[GGA-PBE] CuGaO₂ (copper gallium oxide) (R3m, No. 160), at a pressure of 1.5 GPa: volume = 12 Å³ per atom; vs experimental value: CuGaO2 (R-3m) at ambient pressure: volume = 11.32 Å³/atom (diffraction)
[r²SCAN] orthorhombic perovskite barium plumbate, ε_[100] = -1.5%, uniaxial: volume = 16 Å³ per atom; vs experimental value: unstrained BaPbO3 (Imma): volume = 15.44 Å³/atom (diffraction)
[HSEsol] c-boron phosphide: calculated band gap = 1.9 eV; vs experimental value: band gap = 2.1 eV (indirect)
[MACE-MPA-0 (machine-learned potential)] ordered Ge₀.₂₅Si₀.₇₅ (P-4m2, No. 115) (remark: without LO-TO splitting): highest zone-center phonon = 397 cm⁻¹; vs experimental value: Ge0.25Si0.75 (diamond-type random alloy, Fd-3m): highest zone-centre phonon = 502 cm⁻¹ (film, 300 K, Raman scattering)
[GGA-PBEsol] Hf₃S₅Te, two-dimensional structure, ε_biax = +6% in plane (remark: doubtful): electron affinity = 4.8 eV
[GGA-PBEsol] ordered Na₀.₅Li₀.₅S (P3m1, No. 156), -1.5% isotropic strain within the (0001) plane: strain normal to the (0001) plane = 0.532 %
[GFN1-xTB (tight binding)] zinc-blende aluminium phosphide (F-43m, No. 216), ε_[110] = -1.6%, uniaxial: volume = 21 Å³ per atom
[r²SCAN] Al₂BiLaO₆ (P4₂/mcm, No. 132): lattice constant a = 5.322 Å, lattice constant c = 7.622 Å, density = 7.658 g/cm³, mean distance to the nearest neighbour = 2.020 Å, shortest distance from Bi to its first shell of neighbours = 2.488 Å, longest distance from Bi to its first shell of neighbours = 2.882 Å